tetragonal Al2 Ir1 Pt1 (space group P4/mmm) by DFT (PBEsol) -> lattice parameter a 2.869 Å, c lattice constant 6.752 Å, mass density 13.19 g/cm³, mean nearest-neighbour (NN) spacing 2.615 Å
rock-salt CaO (space group Fm-3m), at 16 GPa by DFT (PBEsol) -> lattice parameter a 4.598 Å, mass density 3.831 g/cm³, mean nearest-neighbour (NN) spacing 2.299 Å, smallest first-neighbour distance of oxygen 2.299 Å, longest O–neighbour distance in the first coordination sphere 2.299 Å, relative change in volume ΔV/V$_0$ -10.31 % [measured: CaO (cubic, Fm-3m) at ambient pressure: a = 4.811 Å; CaO (halite, Fm-3m) at ambient pressure: density = 3.35 g/cm³ (calculated from molar volume)]
cubic diamond (carbon), under an applied pressure of 9 GPa by DFT (PBEsol) -> lattice parameter a 3.534 Å, mass density 3.615 g/cm³, mean nearest-neighbour (NN) spacing 1.530 Å, smallest first-neighbour distance of carbon 1.530 Å, longest C–neighbour distance in the first coordination sphere 1.530 Å, relative change in volume ΔV/V$_0$ -1.909 % [measured: C (diamond, Fd-3m) at ambient pressure: a = 3.567 Å (natural diamond), density = 3.51 g/cm³ (298 K, type I)]
tetragonal C2 Ge1 Si1 (space group P$\bar{4}$m2), uniaxial [001] strain of +1% by DFT (PBEsol) -> lattice parameter a 3.147 Å, c lattice constant 4.497 Å, mass density 4.650 g/cm³, mean nearest-neighbour (NN) spacing 1.917 Å, smallest first-neighbour distance of carbon 1.900 Å, longest C–neighbour distance in the first coordination sphere 1.969 Å
rhombohedral Ag1 Al2 Cu1 (space group R3m) by DFT (PBEsol) -> lattice parameter a 2.850 Å, c lattice constant 25.52 Å, mass density 6.252 g/cm³, mean nearest-neighbour (NN) spacing 2.621 Å
Zn2STe (space group P-4m2), +2.4% biaxial strain in the (001) plane by DFT (PBEsol) -> lattice parameter a 4.148 Å, c lattice constant 5.522 Å, mass density 5.075 g/cm³, mean nearest-neighbour (NN) spacing 2.446 Å, smallest first-neighbour distance of tellurium 2.598 Å, longest Te–neighbour distance in the first coordination sphere 2.598 Å
rock-salt lanthanum phosphide, under an applied pressure of 8 GPa by DFT (PBEsol) -> lattice parameter a 5.806 Å, mass density 5.764 g/cm³, mean nearest-neighbour (NN) spacing 2.903 Å, smallest first-neighbour distance of phosphorus 2.903 Å, longest P–neighbour distance in the first coordination sphere 2.903 Å, relative change in volume ΔV/V$_0$ -8.312 % [measured: LaP (Fm-3m) at ambient pressure: density = 5.22 g/cm³; LaP (cubic, Fm-3m) at ambient pressure: a = 6.02 Å]
MgZnO2 (space group P4/mmm) by DFT (PBEsol) -> lattice parameter a 3.002 Å, c lattice constant 4.237 Å, mass density 5.292 g/cm³, mean nearest-neighbour (NN) spacing 2.118 Å, smallest first-neighbour distance of magnesium 2.118 Å, longest Mg–neighbour distance in the first coordination sphere 2.123 Å
bromellite (beryllium oxide), under an applied pressure of 20 GPa by DFT (PBEsol) -> lattice parameter a 2.625 Å, c lattice constant 4.263 Å, mass density 3.266 g/cm³, mean nearest-neighbour (NN) spacing 1.603 Å, smallest first-neighbour distance of beryllium 1.603 Å, longest Be–neighbour distance in the first coordination sphere 1.609 Å [measured: BeO (P63mc) at ambient pressure: a = 2.698 Å; BeO (alpha, P63mc) at ambient pressure: density = 3.03 g/cm³ (300 K)]
half-Heusler MgCuSn by DFT (PBEsol) -> lattice parameter a 6.156 Å, mass density 5.882 g/cm³, mean nearest-neighbour (NN) spacing 2.665 Å [measured: a = 6.224 Å (diffraction)]
hexagonal lanthanum oxide, uniaxial [0001] strain of -3.6% by DFT (PBEsol) -> lattice parameter a 3.947 Å, c lattice constant 5.828 Å, mass density 6.881 g/cm³, mean nearest-neighbour (NN) spacing 2.426 Å, smallest first-neighbour distance of oxygen 2.363 Å, longest O–neighbour distance in the first coordination sphere 2.680 Å [measured: La2O3 (P-3m1 lanthanum oxide): a = 3.937, c = 6.132 Å (powder XRD); unstrained La2O3 (P-3m1): density = 6.58 g/cm³]
Al2PAs (space group P3m1) by DFT (PBEsol) -> lattice parameter a 3.933 Å, c lattice constant 6.463 Å, mass density 3.065 g/cm³, mean nearest-neighbour (NN) spacing 2.395 Å, smallest first-neighbour distance of phosphorus 2.378 Å, longest P–neighbour distance in the first coordination sphere 2.392 Å
rhombohedral Ge1 S1 Se1 Sn1 (space group R3m), (0001) plane strained biaxially by +1.5% by DFT (PBEsol) -> lattice parameter a 4.039 Å, c lattice constant 19.58 Å, mass density 5.446 g/cm³, mean nearest-neighbour (NN) spacing 2.749 Å, smallest first-neighbour distance of tin 2.771 Å, longest Sn–neighbour distance in the first coordination sphere 3.063 Å
MAX-phase Ti$_2$CGe, uniaxial [0001] strain of +1.5% by DFT (PBEsol) -> lattice parameter a 3.041 Å, c lattice constant 13.08 Å, mass density 5.719 g/cm³, mean nearest-neighbour (NN) spacing 2.265 Å, smallest first-neighbour distance of titanium 2.105 Å, longest Ti–neighbour distance in the first coordination sphere 2.105 Å [measured: unstrained Ti2CGe (MAX phase, P63/mmc): a = 3.07, c = 12.93 Å; unstrained Ti2CGe (P63/mmc): density = 5.68 g/cm³ (theoretical density from lattice parameters)]
ferroelectric sodium nitrite, (010) plane strained biaxially by -0.5% by r2SCAN meta-GGA (remark: doubtful) -> lattice parameter a 3.440 Å, smallest first-neighbour distance of sodium 2.422 Å [measured: NaNO2 (Imm2): a = 3.665, b = 5.358, c = 5.67 Å (diffraction, on the paper's own axes)]
Ti2AlN (space group P63/mmc) by DFT (PBEsol) -> lattice parameter a 2.965 Å, c lattice constant 13.53 Å, mass density 4.410 g/cm³, mean nearest-neighbour (NN) spacing 2.250 Å, smallest first-neighbour distance of nitrogen 2.062 Å, longest N–neighbour distance in the first coordination sphere 2.062 Å [measured: a = 2.994, c = 13.61 Å (H phase, hexagonal), density = 4.29 g/cm³ (hexagonal H phase, calculated from lattice parameters)]
WC-type tantalum nitride, uniaxial [0001] strain of +3% by r2SCAN meta-GGA -> lattice parameter a 2.922 Å, c lattice constant 2.971 Å, mass density 14.73 g/cm³, mean nearest-neighbour (NN) spacing 2.248 Å, smallest first-neighbour distance of tantalum 2.248 Å, longest Ta–neighbour distance in the first coordination sphere 2.248 Å [measured: unstrained TaN (P-6m2): a = 2.934, c = 2.883 Å (powder XRD refinement); unstrained TaN (hexagonal): density = 14.36 g/cm³ (X-ray density)]
rock-salt CsF (space group Fm-3m), at 3 GPa by DFT (PBEsol) -> lattice parameter a 5.779 Å, mass density 5.226 g/cm³, mean nearest-neighbour (NN) spacing 2.890 Å, smallest first-neighbour distance of fluorine 2.890 Å, longest F–neighbour distance in the first coordination sphere 2.890 Å, relative change in volume ΔV/V$_0$ -8.687 % [measured: CsF (Fm-3m) at ambient pressure: density = 4.65 g/cm³; CsF (NaCl structure, Fm-3m) at ambient pressure: a = 6.02 Å (293 K)]
zinc-blende ZnS (space group F-43m) by DFT (PBEsol) -> lattice parameter a 5.356 Å, mass density 4.213 g/cm³, mean nearest-neighbour (NN) spacing 2.319 Å, minimum distance from Zn to any other atom 2.319 Å [measured: a = 5.41 Å (cubic, 300 K), density = 4.09 g/cm³ (sphalerite)]
Fe (space group Fm-3m) by DFT (PBEsol) (remark: doubtful) -> lattice parameter a 3.403 Å, mass density 9.416 g/cm³, mean nearest-neighbour (NN) spacing 2.406 Å, average distance between Fe and its 12 nearest neighbours 2.406 Å [measured: Fe (Fm-3m): a = 3.577 Å (nanostructure); Fe (bcc, Im-3m): density = 7.8 g/cm³]
L1₁-ordered PtCu by r2SCAN meta-GGA -> lattice parameter a 2.715 Å, c lattice constant 12.82 Å, mass density 15.74 g/cm³, mean nearest-neighbour (NN) spacing 2.650 Å [measured: a = 2.7, c = 12.9 Å (L1_1 (rhombohedral, ordered)); PtCu (hongshiite, R-3m): density = 15.63 g/cm³]
NaN3 (space group R-3m), +2% uniaxial strain along [0001] by r2SCAN meta-GGA -> lattice parameter a 3.560 Å, c lattice constant 15.58 Å, mass density 1.894 g/cm³, mean nearest-neighbour (NN) spacing 1.509 Å, smallest first-neighbour distance of sodium 2.497 Å, longest Na–neighbour distance in the first coordination sphere 2.497 Å [measured: unstrained NaN3 (R-3m): a = 3.646, c = 15.223 Å (diffraction); unstrained NaN3 (hexagonal, R-3m): density = 1.846 g/cm³ (293 K)]
rock-salt ZrN (space group Fm-3m), at 5 GPa by DFT (PBEsol) -> lattice parameter a 4.527 Å, mass density 7.532 g/cm³, mean nearest-neighbour (NN) spacing 2.264 Å, smallest first-neighbour distance of zirconium 2.264 Å, longest Zr–neighbour distance in the first coordination sphere 2.264 Å, relative change in volume ΔV/V$_0$ -1.773 % [measured: ZrN (Fm-3m) at ambient pressure: density = 7.37 g/cm³; ZrN (fcc, Fm-3m) at ambient pressure: a = 4.577 Å]
rhombohedral Au1 Sc1 (space group R$\bar{3}$m) by DFT (PBEsol) -> lattice parameter a 4.747 Å, c lattice constant 5.815 Å, mass density 10.62 g/cm³, mean nearest-neighbour (NN) spacing 2.907 Å, average distance between Au and its 8 nearest neighbours 2.907 Å
trigonal C2 K2 Pd1 (space group P$\bar{3}$m1) by DFT (PBEsol) -> lattice parameter a 5.092 Å, c lattice constant 5.225 Å, mass density 2.953 g/cm³, mean nearest-neighbour (NN) spacing 2.098 Å [measured: a = 5.109 Å (295 K, synchrotron powder diffraction)]
trigonal La$_2$O$_2$Se (lanthanum oxyselenide) (space group P$\bar{3}$m1) by DFT (PBEsol) -> lattice parameter a 4.046 Å, c lattice constant 7.093 Å, mass density 6.421 g/cm³, mean nearest-neighbour (NN) spacing 2.531 Å, smallest first-neighbour distance of oxygen 2.388 Å, longest O–neighbour distance in the first coordination sphere 2.417 Å [measured: a = 4.07, c = 7.124 Å (hexagonal La2O3 type)]